{"compound": "AsGaPTl", "space_group": "Pmm2", "method": "DFT-PBE", "remark": "doubtful", "polycrystalline shear modulus in the Voigt-Reuss-Hill approximation [GPa]": 30.14, "Young's modulus (Voigt–Reuss–Hill average) [GPa]": 75.99, "ν (Hill average)": 0.261, "polycrystalline longitudinal sound velocity [km/s]": 3.916, "speed of sound (shear waves, polycrystal) [km/s]": 2.228, "θD^el [K]": 249.0}
{"compound": "Al3PAsSb", "space_group": "P3m1", "method": "SevenNet-l3i5 (machine-learned potential)", "polycrystalline shear modulus in the Voigt-Reuss-Hill approximation [GPa]": 28.31, "Young's modulus (Voigt–Reuss–Hill average) [GPa]": 73.43, "single-crystal elastic constant C11 [GPa]": 102.0, "single-crystal elastic constant C12 [GPa]": 39.56, "single-crystal elastic constant C13 [GPa]": 38.62, "single-crystal elastic constant C33 [GPa]": 104.6}
{"compound": "AsGaIn2Sb2", "space_group": "Imm2", "method": "DFT-PBE", "polycrystalline shear modulus in the Voigt-Reuss-Hill approximation [GPa]": 23.08, "Young's modulus (Voigt–Reuss–Hill average) [GPa]": 58.54, "ν (Hill average)": 0.268, "estimated Vickers hardness (empirical correlation) [GPa]": 3.484, "polycrystalline longitudinal sound velocity [km/s]": 3.704, "speed of sound (shear waves, polycrystal) [km/s]": 2.084}
{"compound": "BiClCuP", "space_group": "P3m1", "method": "DFT (LDA)", "remark": "doubtful: the cell is unstable against strain in DFT", "polycrystalline shear modulus in the Voigt-Reuss-Hill approximation [GPa]": 16.92, "Young's modulus (Voigt–Reuss–Hill average) [GPa]": 46.13, "single-crystal elastic constant C11 [GPa]": 97.45, "single-crystal elastic constant C12 [GPa]": 45.86, "single-crystal elastic constant C13 [GPa]": 37.29, "single-crystal elastic constant C33 [GPa]": 75.83}
{"compound": "titanium tungsten telluride (TiWTe8)", "space_group": "P422", "method": "DFT-PBE", "polycrystalline shear modulus in the Voigt-Reuss-Hill approximation [GPa]": 18.01, "Young's modulus (Voigt–Reuss–Hill average) [GPa]": 45.48, "single-crystal elastic constant C11 [GPa]": 70.36, "single-crystal elastic constant C12 [GPa]": 15.01, "single-crystal elastic constant C13 [GPa]": 9.59, "single-crystal elastic constant C33 [GPa]": 78.11}
{"compound": "cubic barium zirconium oxide", "space_group": "Pm-3m", "method": "rigid-ion Morse (force field)", "polycrystalline shear modulus in the Voigt-Reuss-Hill approximation [GPa]": 104.3, "Young's modulus (Voigt–Reuss–Hill average) [GPa]": 262.3, "single-crystal elastic constant C11 [GPa]": 375.9, "single-crystal elastic constant C12 [GPa]": 82.82, "single-crystal elastic constant C44 [GPa]": 82.80, "ν (Hill average)": 0.258, "experiment": "shear modulus 103 GPa (cubic perovskite), Young's modulus 243 GPa, Poisson's ratio 0.237 (polycrystal, 96% dense, 298 K)"}
{"compound": "Ag3Zn3Sn2 intermetallic", "space_group": "Pm", "method": "MACE-MPA-0 (machine-learned potential)", "polycrystalline shear modulus in the Voigt-Reuss-Hill approximation [GPa]": 10.64, "Young's modulus (Voigt–Reuss–Hill average) [GPa]": 29.88, "ν (Hill average)": 0.404, "polycrystalline longitudinal sound velocity [km/s]": 2.871, "speed of sound (shear waves, polycrystal) [km/s]": 1.153, "θD^el [K]": 144.1}
{"compound": "α-PbO2-type germanium oxide", "method": "DFT-PBEsol", "polycrystalline shear modulus in the Voigt-Reuss-Hill approximation [GPa]": 133.3, "Young's modulus (Voigt–Reuss–Hill average) [GPa]": 337.6, "ν (Hill average)": 0.266, "polycrystalline longitudinal sound velocity [km/s]": 8.163, "speed of sound (shear waves, polycrystal) [km/s]": 4.610, "experiment": "GeO2 (amorphous): shear modulus 18.7 GPa (glass, listed for glass transition range), Young's modulus 43 GPa, Poisson's ratio 0.21, longitudinal speed of sound 3.61 km/s (290 K), transverse speed of sound 2.21 km/s (290 K)"}
{"compound": "lead zinc iodide (PbZn2I6)", "space_group": "R3m", "method": "MACE-MPA-0+D3(BJ) (machine-learned potential)", "polycrystalline shear modulus in the Voigt-Reuss-Hill approximation [GPa]": 8.28, "Young's modulus (Voigt–Reuss–Hill average) [GPa]": 21.52, "single-crystal elastic constant C11 [GPa]": 36.46, "single-crystal elastic constant C12 [GPa]": 21.85, "single-crystal elastic constant C13 [GPa]": 6.82, "single-crystal elastic constant C33 [GPa]": 25.35}
{"compound": "rutile hafnium dioxide", "method": "PET-MAD-S 1.6 (machine-learned potential)", "polycrystalline shear modulus in the Voigt-Reuss-Hill approximation [GPa]": 108.7, "Young's modulus (Voigt–Reuss–Hill average) [GPa]": 280.6, "single-crystal elastic constant C11 [GPa]": 283.5, "single-crystal elastic constant C12 [GPa]": 192.5, "single-crystal elastic constant C13 [GPa]": 156.0, "single-crystal elastic constant C33 [GPa]": 461.2, "experiment": "HfO2 (P21/c): shear modulus 109.2 GPa (powder, sonic resonance at room temperature); HfO2 (phase not stated): Young's modulus 220 GPa"}
{"compound": "CoGePtSi", "space_group": "Pmn2_1", "method": "PET-OMat-S (machine-learned potential)", "polycrystalline shear modulus in the Voigt-Reuss-Hill approximation [GPa]": 67.59, "Young's modulus (Voigt–Reuss–Hill average) [GPa]": 178.3}
{"compound": "NbZrSi2O8", "space_group": "I-4m2", "method": "SevenNet-l3i5 (machine-learned potential)", "polycrystalline shear modulus in the Voigt-Reuss-Hill approximation [GPa]": 84.07, "Young's modulus (Voigt–Reuss–Hill average) [GPa]": 222.2, "single-crystal elastic constant C11 [GPa]": 339.4, "single-crystal elastic constant C12 [GPa]": 85.30, "single-crystal elastic constant C13 [GPa]": 151.1, "single-crystal elastic constant C33 [GPa]": 463.3}
{"compound": "SnTiN2", "space_group": "R-3m", "method": "PET-OMAD-S (machine-learned potential)", "polycrystalline shear modulus in the Voigt-Reuss-Hill approximation [GPa]": 75.53, "Young's modulus (Voigt–Reuss–Hill average) [GPa]": 196.2, "single-crystal elastic constant C11 [GPa]": 316.1, "single-crystal elastic constant C12 [GPa]": 86.58, "single-crystal elastic constant C13 [GPa]": 86.64, "single-crystal elastic constant C33 [GPa]": 307.6}
{"compound": "AlAsGaSb", "space_group": "R3m", "method": "MACE-MPA-0 (machine-learned potential)", "polycrystalline shear modulus in the Voigt-Reuss-Hill approximation [GPa]": 27.96, "Young's modulus (Voigt–Reuss–Hill average) [GPa]": 72.01, "single-crystal elastic constant C11 [GPa]": 101.1, "single-crystal elastic constant C12 [GPa]": 38.54, "single-crystal elastic constant C13 [GPa]": 30.03, "single-crystal elastic constant C33 [GPa]": 109.2}
{"compound": "Bi2GaTlO6", "space_group": "P-6m2", "method": "SevenNet-0+D3(BJ) (machine-learned potential)", "polycrystalline shear modulus in the Voigt-Reuss-Hill approximation [GPa]": 29.99, "Young's modulus (Voigt–Reuss–Hill average) [GPa]": 83.57, "single-crystal elastic constant C11 [GPa]": 155.7, "single-crystal elastic constant C12 [GPa]": 118.7, "single-crystal elastic constant C13 [GPa]": 114.6, "single-crystal elastic constant C33 [GPa]": 166.8}
{"compound": "gallium aluminum antimonide (Ga2AlSb3)", "space_group": "P3m1", "method": "DFT-PBEsol", "polycrystalline shear modulus in the Voigt-Reuss-Hill approximation [GPa]": 30.48, "Young's modulus (Voigt–Reuss–Hill average) [GPa]": 76.81, "single-crystal elastic constant C11 [GPa]": 99.25, "single-crystal elastic constant C12 [GPa]": 33.36, "single-crystal elastic constant C13 [GPa]": 27.48}
{"compound": "beta-tin germanium", "space_group": "I4_1/amd", "method": "PET-OMat-S (machine-learned potential)", "polycrystalline shear modulus in the Voigt-Reuss-Hill approximation [GPa]": 48.31, "Young's modulus (Voigt–Reuss–Hill average) [GPa]": 117.5, "energy difference ΔE with respect to the Cmcm phase [meV atom⁻¹]": 174.6, "ν (Hill average)": 0.216, "polycrystalline longitudinal sound velocity [km/s]": 4.626, "speed of sound (shear waves, polycrystal) [km/s]": 2.784, "experiment": "Ge (Fd-3m): shear modulus 54.8 GPa, Young's modulus 132 GPa, Poisson's ratio 0.28, longitudinal speed of sound 5.41 km/s; Ge (cubic, Fd-3m): transverse speed of sound 3.207 km/s (0 K)"}
{"compound": "face-centered cubic iridium", "method": "GFN1-xTB (tight binding)", "polycrystalline shear modulus in the Voigt-Reuss-Hill approximation [GPa]": 110.5, "Young's modulus (Voigt–Reuss–Hill average) [GPa]": 282.7, "single-crystal elastic constant C11 [GPa]": 352.9, "single-crystal elastic constant C12 [GPa]": 142.8, "single-crystal elastic constant C44 [GPa]": 114.3, "ν (Hill average)": 0.279, "experiment": "shear modulus 200 GPa, Young's modulus 528 GPa (fcc, 293 K), C11 580 GPa (fcc, 298 K), C12 242 GPa (fcc, 298 K), C44 256 GPa (single crystal, 300 K), Poisson's ratio 0.26"}
{"compound": "GeNi3Si2Ti3", "space_group": "P-6", "method": "MACE-MPA-0 (machine-learned potential)", "polycrystalline shear modulus in the Voigt-Reuss-Hill approximation [GPa]": 78.96, "Young's modulus (Voigt–Reuss–Hill average) [GPa]": 204.6, "single-crystal elastic constant C11 [GPa]": 238.5, "single-crystal elastic constant C12 [GPa]": 105.1, "single-crystal elastic constant C13 [GPa]": 142.2, "single-crystal elastic constant C33 [GPa]": 257.1}
{"compound": "As2GaIn2Sb", "space_group": "Imm2", "method": "WC", "remark": "doubtful", "polycrystalline shear modulus in the Voigt-Reuss-Hill approximation [GPa]": 26.77, "Young's modulus (Voigt–Reuss–Hill average) [GPa]": 68.90, "ν (Hill average)": 0.287, "estimated Vickers hardness (empirical correlation) [GPa]": 4.042, "polycrystalline longitudinal sound velocity [km/s]": 4.044, "speed of sound (shear waves, polycrystal) [km/s]": 2.211}
{"compound": "RbLiNb2O6", "space_group": "R3", "method": "MACE-MPA-0 (machine-learned potential)", "polycrystalline shear modulus in the Voigt-Reuss-Hill approximation [GPa]": 18.33, "Young's modulus (Voigt–Reuss–Hill average) [GPa]": 48.20, "single-crystal elastic constant C11 [GPa]": 142.1, "single-crystal elastic constant C12 [GPa]": 63.74, "single-crystal elastic constant C13 [GPa]": 16.80, "single-crystal elastic constant C33 [GPa]": 32.47}
{"compound": "CoFeNi6 intermetallic", "space_group": "Cmmm", "method": "MEAM (force field)", "polycrystalline shear modulus in the Voigt-Reuss-Hill approximation [GPa]": 90.38, "Young's modulus (Voigt–Reuss–Hill average) [GPa]": 234.0}
{"compound": "zinc-blende GaN", "space_group": "F-43m", "method": "DFT (LDA)", "polycrystalline shear modulus in the Voigt-Reuss-Hill approximation [GPa]": 111.0, "Young's modulus (Voigt–Reuss–Hill average) [GPa]": 281.6, "single-crystal elastic constant C11 [GPa]": 287.8, "single-crystal elastic constant C12 [GPa]": 159.2, "single-crystal elastic constant C44 [GPa]": 160.1, "experiment": "C11 285 GPa (4.7 K, picosecond acoustics); GaN (F-43m): Young's modulus 293 GPa (film, Berkovich nanoindentation), C12 149 GPa (film, 515 nm, 295 K, surface Brillouin scattering), C44 157.7 GPa (film, 515 nm, 295 K, surface Brillouin scattering); GaN (wurtzite, P63mc): shear modulus 121 GPa (single crystal, indentation)"}
{"compound": "S4SiTi", "space_group": "P-4m2", "method": "SevenNet-l3i5+D3(BJ) (machine-learned potential)", "polycrystalline shear modulus in the Voigt-Reuss-Hill approximation [GPa]": 14.90, "Young's modulus (Voigt–Reuss–Hill average) [GPa]": 37.77, "single-crystal elastic constant C11 [GPa]": 99.01, "single-crystal elastic constant C12 [GPa]": 1.78, "single-crystal elastic constant C13 [GPa]": 8.79, "single-crystal elastic constant C33 [GPa]": 32.95}
{"compound": "MoSSe", "space_group": "P3m1", "method": "rev-vdW-DF2", "polycrystalline shear modulus in the Voigt-Reuss-Hill approximation [GPa]": 32.62, "Young's modulus (Voigt–Reuss–Hill average) [GPa]": 80.49, "single-crystal elastic constant C11 [GPa]": 180.0, "single-crystal elastic constant C12 [GPa]": 8.48, "single-crystal elastic constant C13 [GPa]": 29.58, "single-crystal elastic constant C33 [GPa]": 43.37}
{"compound": "zinc-blende GaAs", "space_group": "F-43m", "method": "GFN1-xTB (tight binding)", "polycrystalline shear modulus in the Voigt-Reuss-Hill approximation [GPa]": 29.65, "Young's modulus (Voigt–Reuss–Hill average) [GPa]": 75.61, "single-crystal elastic constant C11 [GPa]": 83.76, "single-crystal elastic constant C12 [GPa]": 42.11, "single-crystal elastic constant C44 [GPa]": 37.58, "ν (Hill average)": 0.275, "experiment": "shear modulus 46.6 GPa, Young's modulus 120.4 GPa (zincblende, isotropic polycrystal average), C11 118.77 GPa (zincblende, single crystal, 298 K, adiabatic), C12 53.7 GPa (cubic, single crystal), C44 59.4 GPa (at room temperature, on a single crystal), Poisson's ratio 0.29 (sphalerite)"}
{"compound": "In2PSb", "space_group": "P-4m2", "method": "MACE-MPA-0 (machine-learned potential)", "polycrystalline shear modulus in the Voigt-Reuss-Hill approximation [GPa]": 19.05, "Young's modulus (Voigt–Reuss–Hill average) [GPa]": 50.61, "single-crystal elastic constant C11 [GPa]": 80.04, "single-crystal elastic constant C12 [GPa]": 28.38, "single-crystal elastic constant C13 [GPa]": 40.89, "single-crystal elastic constant C33 [GPa]": 62.53}
{"compound": "HfTa2C3", "space_group": "C2/m", "method": "PET-OMat-S (machine-learned potential)", "polycrystalline shear modulus in the Voigt-Reuss-Hill approximation [GPa]": 190.1, "Young's modulus (Voigt–Reuss–Hill average) [GPa]": 466.7}
{"compound": "hafnium tungsten carbide (Hf2W2C3)", "space_group": "R-3m", "method": "PET-OMat-S (machine-learned potential)", "polycrystalline shear modulus in the Voigt-Reuss-Hill approximation [GPa]": 88.44, "Young's modulus (Voigt–Reuss–Hill average) [GPa]": 236.0, "single-crystal elastic constant C11 [GPa]": 402.9, "single-crystal elastic constant C12 [GPa]": 157.2, "single-crystal elastic constant C13 [GPa]": 158.0, "single-crystal elastic constant C33 [GPa]": 381.9}
{"compound": "titanium vanadium silicide (TiVSi4)", "space_group": "Amm2", "method": "SevenNet-0 (machine-learned potential)", "polycrystalline shear modulus in the Voigt-Reuss-Hill approximation [GPa]": 39.51, "Young's modulus (Voigt–Reuss–Hill average) [GPa]": 108.6}
{"compound": "gallium aluminum arsenide (Ga4AlAs5)", "space_group": "R3m", "method": "GFN1-xTB (tight binding)", "polycrystalline shear modulus in the Voigt-Reuss-Hill approximation [GPa]": 29.13, "Young's modulus (Voigt–Reuss–Hill average) [GPa]": 74.58}
{"compound": "magnesium cobalt oxide (MgCoO2)", "space_group": "Pmn2_1", "method": "MACE-MPA-0 (machine-learned potential)", "remark": "not the ground state", "polycrystalline shear modulus in the Voigt-Reuss-Hill approximation [GPa]": 40.01, "Young's modulus (Voigt–Reuss–Hill average) [GPa]": 106.9, "max. Γ phonon freq. (computed cell) [cm-1]": 547.1}